Calculated properties

| crystal | space group | system | theory | remark | result | lab value |
|---|---|---|---|---|---|---|
| C-type dysprosia | - | - | DFT (PBE) | - | lattice parameter a 10.668 angstrom | a = 10.66 Å (cubic) |
| xenotime YPO4 | I41/amd | - | r²SCAN+D4 | - | V/N 11.9 Å³ per atom | volume 11.94 Å³/atom (diffraction) |
| samarium chromite (SmCrO3) | #62 | - | rVV10 | - | V/N 11.7 Å³ per atom | SmCrO3 (Pm-3m): volume 11.50 Å³/atom (diffraction) |
| Al2Mg3Si3O12 | #230 | - | r²SCAN+D4 | - | lattice parameter a 11.420 angstrom | a = 11.53 Å (pyrope garnet) |
| Ni4B3 | Pnma | - | LAK | - | lattice parameter a 12.014 angstrom; unit-cell parameter b 2.993 angstrom; lattice constant c 6.625 angstrom | a = 11.954, b = 2.982, c = 6.568 Å (diffraction, on the paper's own axes) |
| wolframite nickel tungstate | - | - | PBEsol+U | of the electrons alone, at long wavelengths, on the crystal relaxed again in that, with a U of 6.2 eV on Ni and 6.2 eV on W | n 2.33; double refraction 0.145 | - |
| yttrium nickel borocarbide (YNi2B2C) | #139 | - | B3LYP | - | ΔHf -0.52 eV per atom | - |
| tetraindium triselenide (In4Se3) | #58 | - | AM05 | - | ΔHf -0.40 eV per atom | - |
| EuK2SiSe5 | #14 | - | r²SCANh | - | μ_spin(Eu) 6.92 Bohr magnetons | - |
| cubic Heusler GaMnNi2 | - | - | DFT (PBEsol) | - | ΔHf -0.26 eV per atom | formation enthalpy -119 kJ/mol (give or take 0.04, by high-temperature direct reaction calorimetry) |
| K2CrO4 | Pnma | - | r2SCAN meta-GGA | - | ΔHf -2.16 eV per atom | formation enthalpy -1403.7 kJ/mol (298 K) |
| Be4Si2O9H2 | #36 | - | MS2 | - | isotropic modulus of rigidity 78.0 GPa; polycrystalline Young's modulus E 173 GPa; Poisson's ratio (polycrystalline average) 0.111; C11 224 GPa; C12 8.0 GPa; C13 24.6 GPa | - |
| roquesite (copper indium sulfide) | - | - | HSEsol | - | ΔHf -0.65 eV per atom | formation enthalpy -222 kJ/mol (give or take 0.034, from 902 to 1,110 K, by Knudsen-cell mass spectrometry) |
| Tl6SI4 | P4/mnc | - | HSE06 hybrid DFT | - | V/N 40.6 Å³ per atom | volume 36.69 Å³/atom (293 K, diffraction) |
| rock-salt KCl | Fm-3m | on the r2SCAN+rVV10 structure | AFQMC | in a supercell of 8 atoms, carried to the infinite crystal by the RPA | V/N 30.1 Å³ per atom | volume 30.94 Å³/atom (diffraction) |
| rutile-type osmium dioxide | - | - | DFT-LDA | - | total magnetic moment per atom 0.00 μB per atom | - |
| ZrSnS3 | Pnma | - | revPBE | it relaxed far from the starting structure | ω_max(Γ) with LO-TO splitting 317 cm⁻¹ | - |
| CoP2 | P21/c | on the r2SCAN structure | DD-r²SCANH | - | calculated minimum direct band gap 0.74 eV | band gap 0.34 eV (powder, temperature dependence of resistivity) |
| ZnEuGeS4 | #70 | - | r²SCAN+rVV10 | - | ΔHf -1.13 eV per atom | - |
| pyrite-type osmium diselenide | - | - | DFT (PBEsol) | - | V/N 17.4 Å³ per atom | volume 17.52 Å³/atom (diffraction) |
| double perovskite cesium sodium iron chloride | - | - | r²SCAN+D4 | - | lattice parameter a 10.317 angstrom | a = 10.34 Å (300 K, diffraction) |
| KYTe2O6 | #62 | - | SCAN | - | V/N 17.4 Å³ per atom | volume 17.39 Å³/atom (298 K, diffraction) |
| zinc selenide (ZnSe) | - | - | HSEsol | - | calculated bandgap energy 2.35 eV | band gap 2.7 eV (p-type) |
| braunite Mn7SiO12 | - | - | r²SCAN+U | - | C33 309 GPa; C44 71.7 GPa; C66 42.0 GPa | - |
| alpha-GeTe | R3m | - | MS2 | - | lattice parameter a 4.153 angstrom; lattice constant c 10.428 angstrom | a = 4.173, c = 10.691 Å (300 K, diffraction) |
| perovskite terbium manganite | - | - | HSEsol | the highest polar mode's | ωTO(Γ) 617 cm⁻¹ | - |
| PdK2Se10 | #55 | lattice parameters and atomic positions from r2SCAN+rVV10 | HSE06 hybrid DFT | - | calculated bandgap energy 1.61 eV | - |
| MoAg2I4O14 | #15 | - | PBE+D3 | - | V/N 14.7 Å³ per atom | volume 14.80 Å³/atom (293 K, diffraction) |
| ε-iron monosilicide | - | - | r²SCAN0 | without LO-TO splitting | top zone-centre optical mode 437 cm⁻¹ | highest zone-centre phonon 436 cm⁻¹ (cubic B20, Raman scattering) |
| magnesium silicide (Mg2Si) | #225 | - | r2SCAN meta-GGA | of the electrons alone, at long wavelengths | n 3.52 | refractive index 4 (at 550 nm, approximate value) |
| Magnéli phase V5O9 | P-1 | - | PBE0 | - | lattice parameter a 5.496 angstrom; unit-cell parameter b 6.929 angstrom; lattice constant c 8.413 angstrom; unit-cell parameter α 70.81 deg; β 74.83 deg; angle between the a and b axes 72.16 deg | a = 5.47 Å (four-circle X-ray diffraction, on the paper's own axes) |
| paraelectric antimony sulfoiodide | - | - | HSEsol | - | V/N 29.4 Å³ per atom | volume 29.49 Å³/atom (diffraction) |